{"compound": "delta′-NbN", "space_group": "P63/mmc", "system": "Zn substituting for Nb, 1 in 18", "method": "r2SCAN", "lattice parameter a [Å]": 2.973, "unit-cell edge length c [Å]": 5.554, "mean distance between the dopant and its 6 nearest neighbours [Å]": 2.251, "relative variation of the volume per atom [%]": -0.224}
{"compound": "TiPt6Ga", "space_group": "P4/mmm", "method": "r2SCAN", "lattice parameter a [Å]": 3.918, "unit-cell edge length c [Å]": 7.830, "calculated density [g/cm³]": 17.79, "average nearest-neighbor distance [Å]": 2.752, "average distance between Ga and its 12 nearest neighbours [Å]": 2.786}
{"compound": "monoclinic B3Ca4LaO10", "space_group": "Cm, no. 8", "method": "HSE06", "lattice parameter a [Å]": 8.156, "cell parameter along the b axis [Å]": 16.08, "unit-cell edge length c [Å]": 3.633, "experiment": "a = 8.168, b = 16.081, c = 3.63 Å (X-ray diffraction, on the paper's own axes)"}
{"compound": "cubic CdO4Zn3", "space_group": "P-43m, no. 215", "method": "r2SCAN", "lattice parameter a [Å]": 4.692}
{"compound": "VRh2Ga", "space_group": "I4/mmm", "method": "r2SCAN", "lattice parameter a [Å]": 3.972, "unit-cell edge length c [Å]": 6.886, "calculated density [g/cm³]": 9.982, "average nearest-neighbor distance [Å]": 2.628, "minimum atomic pair distance r_min [Å]": 2.628}
{"compound": "rhombohedral CaSb", "space_group": "R3m, no. 160", "system": "P replacing Sb (P_Sb) (site 2 of 2), 1/16 substitution", "method": "r2SCAN", "lattice parameter a [Å]": 4.858, "unit-cell edge length c [Å]": 19.07, "mean distance between the dopant and its 7 nearest neighbours [Å]": 2.999, "relative variation of the volume per atom [%]": -1.814}
{"compound": "SrCoGa5", "space_group": "P4/mmm", "system": "Ba substituting for Sr, 1 in 4", "method": "r2SCAN", "lattice parameter a [Å]": 4.319, "unit-cell edge length c [Å]": 7.090, "mean distance between the dopant and its 12 nearest neighbours [Å]": 3.161, "relative variation of the volume per atom [%]": 2.447}
{"compound": "PbCdSn2Te4", "space_group": "P2/m", "system": "Ga substituting for Pb, 1 in 4", "method": "r2SCAN", "lattice parameter a [Å]": 7.715, "cell parameter along the b axis [Å]": 4.459, "unit-cell edge length c [Å]": 7.734, "mean distance between the dopant and its 6 nearest neighbours [Å]": 3.076, "relative variation of the volume per atom [%]": -1.897}
{"compound": "rock-salt TiN", "space_group": "Fm-3m", "system": "Li substituting for Ti, 1 in 16", "method": "r2SCAN", "lattice parameter a [Å]": 4.222, "mean distance between the dopant and its 6 nearest neighbours [Å]": 2.131, "relative variation of the volume per atom [%]": -0.744}
{"compound": "cubic MnAl (manganese aluminum)", "space_group": "Pm-3m, no. 221", "system": "Ni replacing Mn (Ni_Mn), 1/16 substitution", "method": "r2SCAN", "lattice parameter a [Å]": 3.020, "mean distance between the dopant and its 8 nearest neighbours [Å]": 2.544, "relative variation of the volume per atom [%]": -1.103}
{"compound": "rhombohedral C7NbZr6", "space_group": "R-3m, no. 166", "method": "PBEsol", "lattice parameter a [Å]": 3.277, "unit-cell edge length c [Å]": 56.25}
{"compound": "rhombohedral GaRhSr2", "space_group": "R3m, no. 160", "system": "Sn replacing Ga (Sn_Ga), 1/7 substitution", "method": "r2SCAN", "lattice parameter a [Å]": 4.334, "unit-cell edge length c [Å]": 24.64, "mean distance between the dopant and its 3 nearest neighbours [Å]": 2.642, "relative variation of the volume per atom [%]": 1.115}
{"compound": "Ni3Si4", "space_group": "R-3m", "system": "Ge substituting for Si (6-fold site), 1 in 16", "method": "r2SCAN", "lattice parameter a [Å]": 3.624, "unit-cell edge length c [Å]": 23.73, "mean distance between the dopant and its 6 nearest neighbours [Å]": 2.445, "relative variation of the volume per atom [%]": 0.696}
{"compound": "orthorhombic Pt2Ru5", "space_group": "Immm, no. 71", "method": "r2SCAN", "lattice parameter a [Å]": 2.697, "cell parameter along the b axis [Å]": 3.810, "unit-cell edge length c [Å]": 19.12, "calculated density [g/cm³]": 15.14, "average nearest-neighbor distance [Å]": 2.642, "minimum atomic pair distance r_min [Å]": 2.606}
{"compound": "monoclinic PdSr2Zn5", "space_group": "P21/m, no. 11", "system": "Ga replacing Zn (Ga_Zn) (3-fold site), 1/20 substitution", "method": "PBEsol", "lattice parameter a [Å]": 4.457, "cell parameter along the b axis [Å]": 9.061, "unit-cell edge length c [Å]": 8.430, "mean distance between the dopant and its 3 nearest neighbours [Å]": 2.577, "relative variation of the volume per atom [%]": 0.025}
{"compound": "TaPd9Sb2", "space_group": "P4/mmm", "system": "Zn substituting for Pd (site 1 of 4), 11.1% Zn", "method": "r2SCAN", "lattice parameter a [Å]": 4.048, "unit-cell edge length c [Å]": 11.82, "mean distance between the dopant and its 12 nearest neighbours [Å]": 2.730, "relative variation of the volume per atom [%]": 0.896}
{"compound": "Nb3S2", "space_group": "I4/mmm", "method": "r²SCAN+D3(BJ)", "lattice parameter a [Å]": 3.331, "unit-cell edge length c [Å]": 15.18, "calculated density [g/cm³]": 6.760, "average nearest-neighbor distance [Å]": 2.550, "average distance between S and its 5 nearest neighbours [Å]": 2.550}
{"compound": "monoclinic GeSi5W10", "space_group": "C2, no. 5", "system": "Cu replacing Si (Cu_Si) (next to 2 Ge and 8 W), 1/10 substitution", "method": "r2SCAN", "lattice parameter a [Å]": 10.86, "cell parameter along the b axis [Å]": 9.672, "unit-cell edge length c [Å]": 4.938, "mean distance between the dopant and its 10 nearest neighbours [Å]": 2.596, "relative variation of the volume per atom [%]": 0.033}
{"compound": "hexagonal Mg2Mo3O8", "space_group": "P63mc, no. 186", "system": "Sr replacing Mo (Sr_Mo), 1/6 substitution", "method": "r2SCAN", "remark": "doubtful: the cells may differ in a second way, such as a distortion that only some of them made, so their differences needn't come from the stated change", "lattice parameter a [Å]": 6.115, "unit-cell edge length c [Å]": 9.903}
{"compound": "monoclinic Al2Ti5Zn", "space_group": "C2/m, no. 12", "system": "Sn replacing Al (Sn_Al), 1/8 substitution", "method": "r2SCAN", "lattice parameter a [Å]": 5.663, "cell parameter along the b axis [Å]": 5.662, "unit-cell edge length c [Å]": 8.581, "mean distance between the dopant and its 12 nearest neighbours [Å]": 2.885, "relative variation of the volume per atom [%]": 1.195}
{"compound": "rhombohedral MoTa6", "space_group": "R-3, no. 148", "method": "r2SCAN", "lattice parameter a [Å]": 12.23, "unit-cell edge length c [Å]": 2.860, "calculated density [g/cm³]": 15.88, "average nearest-neighbor distance [Å]": 2.795, "minimum atomic pair distance r_min [Å]": 2.795}
{"compound": "trigonal AlGaN3Sc", "space_group": "P3m1, no. 156", "system": "Hf replacing Sc (Hf_Sc), 1/4 substitution", "method": "r2SCAN", "lattice parameter a [Å]": 3.021, "unit-cell edge length c [Å]": 7.395, "mean distance between the dopant and its 6 nearest neighbours [Å]": 2.192, "relative variation of the volume per atom [%]": 0.318}
{"compound": "L10 AuCu", "space_group": "P4/mmm, no. 123", "system": "Li replacing Cu (Li_Cu), 1/16 substitution", "method": "r2SCAN", "remark": "doubtful: the k-mesh, or the interpolation on it, may be too coarse", "lattice parameter a [Å]": 2.847, "unit-cell edge length c [Å]": 3.584}
{"compound": "Yb3InC", "space_group": "Pm-3m", "system": "Sn substituting for In, 1 in 8", "method": "r2SCAN", "remark": "doubtful", "lattice parameter a [Å]": 4.881, "mean distance between the dopant and its 12 nearest neighbours [Å]": 3.420}
{"compound": "monoclinic AgPd8", "space_group": "C2/m, no. 12", "method": "r2SCAN", "lattice parameter a [Å]": 9.213, "cell parameter along the b axis [Å]": 8.329, "unit-cell edge length c [Å]": 3.945, "calculated density [g/cm³]": 11.64, "average nearest-neighbor distance [Å]": 2.769, "average distance between Ag and its 12 nearest neighbours [Å]": 2.786}
{"compound": "orthorhombic Al3Ni5", "space_group": "Cmmm, no. 65", "system": "As replacing Al (As_Al) (next to 4 Al and 8 Ni), 1/12 substitution", "method": "r2SCAN", "lattice parameter a [Å]": 6.557, "cell parameter along the b axis [Å]": 7.444, "unit-cell edge length c [Å]": 3.733, "mean distance between the dopant and its 12 nearest neighbours [Å]": 2.548, "relative variation of the volume per atom [%]": 0.439}
{"compound": "monoclinic AlGaNSb", "space_group": "Cc, no. 9", "method": "HSE06", "lattice parameter a [Å]": 7.503, "cell parameter along the b axis [Å]": 7.495, "unit-cell edge length c [Å]": 6.256, "calculated density [g/cm³]": 5.420, "average nearest-neighbor distance [Å]": 2.129, "∠(a, c) of the conventional cell [°]": 125.9}
{"compound": "monoclinic PtS6Sn2", "space_group": "C2/m, no. 12", "system": "Cl replacing S (Cl_S) (next to 1 Pt and 2 Sn), 1/18 substitution", "method": "r²SCAN+D3(BJ)", "lattice parameter a [Å]": 13.19, "cell parameter along the b axis [Å]": 3.624, "unit-cell edge length c [Å]": 8.449, "mean distance between the dopant and its 3 nearest neighbours [Å]": 2.710, "relative variation of the volume per atom [%]": 0.927}
{"compound": "monoclinic AuBaSbTe3", "space_group": "P21/m, no. 11", "method": "r2SCAN", "lattice parameter a [Å]": 9.277, "cell parameter along the b axis [Å]": 4.511, "unit-cell edge length c [Å]": 9.939, "calculated density [g/cm³]": 6.866, "average nearest-neighbor distance [Å]": 3.030, "∠(a, c) of the conventional cell [°]": 102.7}
{"compound": "triclinic AlAsGaInSb2", "space_group": "P1, no. 1", "method": "r2SCAN", "lattice parameter a [Å]": 4.344, "cell parameter along the b axis [Å]": 6.144, "unit-cell edge length c [Å]": 7.488, "calculated density [g/cm³]": 5.092, "average nearest-neighbor distance [Å]": 2.559, "average distance between Ga and its 4 nearest neighbours [Å]": 2.609}
{"compound": "tetragonal indium monotelluride", "system": "Nb replacing In (Nb_In) (10-fold site), 1/16 substitution", "method": "r2SCAN", "lattice parameter a [Å]": 8.255, "unit-cell edge length c [Å]": 7.359}
{"compound": "B8 aluminum arsenide", "system": "Be replacing Al (Be_Al), 1/18 substitution", "method": "r2SCAN", "lattice parameter a [Å]": 3.754, "unit-cell edge length c [Å]": 5.861, "mean distance between the dopant and its 6 nearest neighbours [Å]": 2.569, "relative variation of the volume per atom [%]": -1.008}